First-principles data

r2SCAN run on AlCu42Ni8Pa14 in #174 finished: formation energy per atom = -0.10 eV atom⁻¹
r2SCAN run on ZrRu2Si2 in I4/mmm finished: formation energy per atom = -0.84 eV atom⁻¹
r2SCAN+rVV10 run on Sr2SnSe4 in Fd-3m finished: formation energy per atom = -1.40 eV atom⁻¹
r2SCAN+rVV10 run on CaN2 in C2/c finished: formation energy per atom = -0.70 eV atom⁻¹
PBEsol run on B11 AgTi finished: formation energy per atom = -0.08 eV atom⁻¹; vs measured: formation enthalpy = -3.199 kJ/mol (powder, direct synthesis calorimetry)
r2SCAN run on PdPt2Si in #140 finished: formation energy per atom = -0.52 eV atom⁻¹
HSE06 run on bismoclite (BiClO) finished: formation energy per atom = -1.23 eV atom⁻¹; vs measured: formation enthalpy = -87.3 kcal/mol (298 K)
r2SCAN run on C15 NaPt2 in Fd-3m finished: formation energy per atom = -0.44 eV atom⁻¹
r2SCAN run on AgInN2Sr6 in #187 finished: formation energy per atom = -0.56 eV atom⁻¹
r2SCAN run on BO6Sb3 in #176 finished: formation energy per atom = -1.67 eV atom⁻¹
r2SCAN run on BeGeTh in #194 finished: formation energy per atom = -0.71 eV atom⁻¹
optB86b-vdW run on AgOCN in P21/m finished: formation energy per atom = -0.27 eV atom⁻¹; vs measured: formation enthalpy = -95.4 kJ/mol, or -0.2472 eV/atom (compiled standard thermodynamic table)
r2SCAN+rVV10 run on K4Ba2Bi2O in I4/mmm finished: formation energy per atom = -1.17 eV atom⁻¹
r2SCAN+rVV10 run on AsBe2Sc3Si2 in #187 finished: formation energy per atom = -0.80 eV atom⁻¹
r2SCAN run on CdMg2Sb2 in #156 finished: formation energy per atom = -0.35 eV atom⁻¹
r2SCAN run on BeRuSi in #107 finished: formation energy per atom = -0.59 eV atom⁻¹
PBEsol run on PdPb2 in Fm-3m finished: formation energy per atom = -0.16 eV atom⁻¹
r2SCAN run on BrILiRb in #63 finished: formation energy per atom = -1.73 eV atom⁻¹
r2SCAN run on F2O3ScTa in #9 finished: formation energy per atom = -3.60 eV atom⁻¹
PBE run on As2Rb2Sn in #72 finished: formation energy per atom = -0.42 eV atom⁻¹
r2SCAN run on Fe4ZnB4 in Immm finished: formation energy per atom = -0.20 eV atom⁻¹
r2SCAN run on GaO4V in #63 finished: formation energy per atom = -2.33 eV atom⁻¹
PBE run on HfTcP in Pnma finished: formation energy per atom = -0.96 eV atom⁻¹
r2SCAN+rVV10 run on PbPtTe in P213 finished: formation energy per atom = -0.42 eV atom⁻¹
r2SCAN+U run on CoF4Ni in #65 finished: formation energy per atom = -2.33 eV atom⁻¹
r2SCAN run on NaB2P2 in Pmm2 finished: formation energy per atom = -0.20 eV atom⁻¹
r2SCAN+D4 run on tetradymite-type Hf2PTe2 finished: formation energy per atom = -1.18 eV atom⁻¹
r2SCAN+rVV10 run on Au3LiTe2 in #166 finished: formation energy per atom = -0.15 eV atom⁻¹
r2SCAN+rVV10 run on H7PSi7 in #1 finished: formation energy per atom = 0.02 eV atom⁻¹
r2SCAN run on NaOTl in #156 finished: formation energy per atom = -1.09 eV atom⁻¹
r2SCAN+D4 run on GeO4W in #15 finished: formation energy per atom = -1.84 eV atom⁻¹
r2SCAN+D4 run on AlSiCN in R3m finished: formation energy per atom = -0.95 eV atom⁻¹